Rh2Bi2SeS (P21) / DFT-r2SCAN / formation energy -0.5 eV/atom
Al$_3$IrCa (I4mm, No. 107) / DFT-PBEsol / formation energy -0.5 eV/atom
Ca2PdO4 (Cmmm) / SevenNet-l3i5 (machine-learned potential) / lowest optical phonon at the zone centre (negative if imaginary) 132.2 cm⁻¹
HfTaNi4Si4 (Cmmm) / PET-OMAD-S (machine-learned potential) / volume 13 Å³/atom
YSeF (P4/nmm, No. 129) / r2SCAN+D3(BJ) / mean electron effective mass 0.39 m_e
SnGaMn (I4mm, No. 107) / DFT-HSE06 / volume 20 Å³/atom
WRu3 (Pmm2) / DFT-HSE06 (remark: doubtful: it includes the strain energy of another functional's geometry) / energy relative to the P63/mmc structure 60.33 meV/atom
Ni$_2$PtW (I$\bar{4}$m2, No. 119) / DFT-PBEsol / formation energy -0.2 eV/atom
CaAgRhH6 (F-43m), +0.75% uniaxial strain along [001] / DFT-r2SCAN / volume 10 Å³/atom
Sc$_2$Y$_4$ZnMgN$_2$ (I4/mmm, No. 139) / HSE12s / bulk modulus 88 GPa
ZnLiNaS$_2$ (P3m1, No. 156) / DFT-HSE06 / calculated band gap 3.1 eV; vs measured: ZnLiNaS2 (alloy, P-3m1): band gap 3.41 eV (UV-Vis transmission)
BaSrMnWO6 (F-43m, No. 216) / DFT-PBEsol / volume 13 Å³/atom